DFT results

In experiments on Pt2Ga (Pmma), the volume is 14.74 Å³/atom (diffraction). At the r²SCAN level, Pt2Ga [P63/mmc] shows an atomic volume of 15.0 Å³/atom. At the r²SCAN level, RaCN2 [R-3m] shows an atomic volume of 22.1 Å³/atom. At the r2SCAN+rVV10 level, C16H9ClO4 [#2] shows an effective electron mass at 31° to the b* axis of 5.0 mₑ, an electron effective mass at 6° from [01−1] of 8.7 mₑ and a conduction-band effective mass 8° off the bc-plane normal of 21 mₑ. At the r²SCAN level, GeSi2P4 [#111] shows an interband transition threshold of 0.69 eV, a solar absorptance at zero transmittance of 64 %, a daylight transmission at 10 nm thickness of 46 %, a hyperbolic window width of 0.00 eV and an average interband ε₂ between 800 and 2500 nm of 1.6. At the r²SCAN level, Ti2FeRh2CuAl2 [#115] shows an Al quadrupolar coupling magnitude of 1.66 MHz and a highest ν_NQR(Al) of 0.439 MHz. According to r²SCAN, YSc3Ga4 [#123] has a volume-normalised absorption cross-section of a small spherical particle in water over 400–700 nm of 12 μm²/μm³ and a volume-normalised absorption cross-section of a small spherical particle in water over 700–1350 nm of 3.5 μm²/μm³. At the r²SCAN level, HfTaAs [#62] shows a Ta quadrupolar coupling magnitude of 1147 MHz, a highest ν_NQR(Ta) of 239 MHz, an electric field gradient Vzz at As of 5.74 ×10²¹ V/m², a η of the EFG at As of 0.44, an As quadrupolar coupling magnitude of 43.2 MHz and a highest ν_NQR(As) of 22.3 MHz. According to r2SCAN+rVV10 shifted to the HSE06 gap, Cs2MgCl4 [Pnma] has a n(0) of 1.61, an electronic dielectric constant of 2.59, a refractive index n (λ = 589 nm) of 1.63, a long-wavelength birefringence of 0.013, a refractive-index anisotropy at 589 nm of 0.014 and an Abbe number Vd of 51. According to r²SCAN, the Mössbauer hyperfine parameters of 119Sn in SnMo6S8 [#148] has a Sn Mössbauer shift δ (w.r.t. CaSnO3 or SnO2) of 3.92 mm/s, a nuclear quadrupole splitting of Sn of 1.02 mm/s, an electric field gradient Vzz at Sn of -12.3 ×10²¹ V/m² and a η of the EFG at Sn of 0.00. According to r2SCAN+rVV10, K2TlBiI6 [#146] has a formation enthalpy of -1.00 eV per atom. According to r²SCAN, Rb3Be2PaO6 [#164] has a calculated electronic band gap of 3.31 eV. At the r2SCAN+rVV10 level, C13H17Cl2NO [#4] shows an electron effective mass along [010] of 6.8 mₑ, an electron effective mass at 2° from [10−1] of 13 mₑ and an electron effective mass at 16° from [101] of 49 mₑ. According to r²SCAN, Sr4PtAg3 [#25] has a g(EF) of 0.49 per eV per atom. According to r2SCAN with spin–orbit coupling, Ba4SrRu3O12 [#186] has a MCA constant of -1.83 MJ/m³, a magnetocrystalline anisotropy (MCA) of -1.1 meV per magnetic atom and a spin magnetization of 0.08 T. According to r²SCAN, HfIrAl [#62] has a g(EF) of 0.44 per eV per atom. According to r²SCAN, Nb3Mn2Ru [#123] has an atomic volume of 14.7 Å³/atom.